Compound & Space group & Case & observed & Method & Result \\
\hline
cesium iridium arsenide (CsIr2As2) & I4/mmm, #139 & - & - & PBEsol & formation energy -0.4 eV per atom \\
beryllium thorium oxide (BeThO3) & P21/m, #11 & - & - & HSE06 & theoretical least direct gap 5.81 eV \\
barium tin telluride (Ba2Sn2Te3) & P-3m1, #164 & - & - & vdW-DF3-opt2 & density 4.97 g/cm³; states at Fermi level 0.076 per eV per atom \\
strontium lead silicide (Sr2PbSi2) & Cmmm, #65 & - & - & r²SCAN & formation energy -0.5 eV per atom \\
lithium zinc nitride (LiZnN) & P63mc, #186 & - & LiZnN (F-43m): volume = 9.67 Å³/atom (diffraction) & rev-vdW-DF2 & volume 10 Å³ per atom \\
AlTaO4 & C2/m & - & - & r²SCAN+rVV10 & formation energy -3.2 eV per atom \\
rubidium zinc beryllium oxide (Rb4ZnBeO4) & I222, #23 & - & - & HSE06 & formation energy -1.4 eV per atom \\
natroxalate (sodium ethanedioate) & - & - & volume = 11.71 Å³/atom (140 K, diffraction) & r²SCAN & volume 12 Å³ per atom \\
WMoSe2S2 & P-6m2, #187 & - & - & HSE06 & complexity factor of the holes in HSE06 1.8; density-of-states mass of the holes in HSE06 0.91 mₑ; hole mass in HSE06, in the lightest direction 0.46 mₑ; hole mass in HSE06, in the heaviest direction 1.75 mₑ; least vertical distance from the holes' band to the next, near its edge, in HSE06 0.62 eV; assured complexity factor of the holes in HSE06 1.1 \\
B2 muriate of potash & Pm-3m, #221 & - & - & r²SCAN+rVV10 & lattice thermal conductivity in its worst direction at 300 K by the Boltzmann equation in r2SCAN 2.59 W/(m K); mean width of the phonons, as a share of their frequency, at 300 K by the Boltzmann equation in r2SCAN 5.5 %; ratio of the best direction's lattice thermal conductivity to the worst's at 300 K by the Boltzmann equation in r2SCAN 1.00; free path beyond which half of the heat is carried at 300 K by the Boltzmann equation in r2SCAN 4.8 nm; mean lattice thermal conductivity with one isotope of each element at 300 K by the Boltzmann equation in r2SCAN 2.62 W/(m K); lattice thermal conductivity in its best direction at 300 K by the Boltzmann equation in r2SCAN 2.59 W/(m K) \\
beryllium aluminum sulfide (BeAl2S4) & I-42m, #121 & - & - & r²SCAN, of the electrons alone & refractive index 2.158; birefringence 0.005 \\
Na4Bi2Te & C2/m & wavelength: 633, thickness: 10 & - & r²SCAN, from the optical spectrum & plasma energy of the free electrons 2.01 eV \\
fergusonite LuNbO4 & C2/c & - & - & r²SCAN, of the electrons alone, at long wavelengths & refractive index 2.150; birefringence 0.123 \\
strontium palladium silicide (SrPd2Si2) & P4/nmm, #129 & wavelength: 633, thickness: 10 & - & PBEsol & least plasma energy over polarisations 3.49 eV; ratio of the second-greatest to the greatest of the three principal plasma energies 1; reflectance at 633 nm 71 %; plasmonic quality −ε1/ε2 at 633 nm 1.20; lightness L* 83; redness a* 1 \\
barium scandium telluride (BaSc2Te4) & Pnma, #62 & - & - & r²SCAN+rVV10 & formation energy -1.7 eV per atom \\
Pb2GeF8 & C2/m, #12 & - & - & r²SCAN & electronic permittivity by r2SCAN 2.67 \\
Li2Mo3Ir15 intermetallic & C2/m, #12 & - & - & r²SCAN & density 18.80 g/cm³; energy above competing phases 33 meV/atom; cohesive energy 6.61 eV/atom; states at Fermi level 0.63 per eV per atom \\
AlGeTe & R-3m & - & - & r²SCAN+D4 & electron effective mass 0.10 electron masses \\
SnSeS & P21/m, #11 & - & - & HSE06 & theoretical least direct gap 1.77 eV \\
MgIrCuSn intermetallic & F-43m, #216 & - & - & r²SCAN+rVV10 & volume 16 Å³ per atom \\
trisodium nitride (Na3N) & R-3m, #166 & - & - & r²SCAN+rVV10 & theoretical band gap 0.0 eV \\
MgTh3As2O4 & I-4m2, #119 & temperature: 300 & - & Boltzmann equation in PET-MAD, on a structure that the potential relaxed and DFT didn't & mean lattice thermal conductivity at 300 K by the Boltzmann equation in a learned potential 6.37 W/(m K); lattice thermal conductivity in its best direction at 300 K by the Boltzmann equation in a learned potential 8.20 W/(m K); lattice thermal conductivity in its worst direction at 300 K by the Boltzmann equation in a learned potential 2.70 W/(m K); ratio of the best direction's lattice thermal conductivity to the worst's at 300 K by the Boltzmann equation in a learned potential 3.04; mean lattice thermal conductivity with one isotope of each element at 300 K by the Boltzmann equation in a learned potential 6.39 W/(m K); mean width of the phonons, as a share of their frequency, at 300 K by the Boltzmann equation in a learned potential 1.4 % \\
ilmenite NaSbO3 & R-3 & - & - & DD-r²SCANH with spin-orbit coupling & excess of the least direct gap over the band gap by DD-r2SCANH 0.15 eV \\
lithium silver chloride (Li4AgCl5) & I4/mmm, #139 & - & - & r²SCAN+rVV10 & volume 18 Å³ per atom \\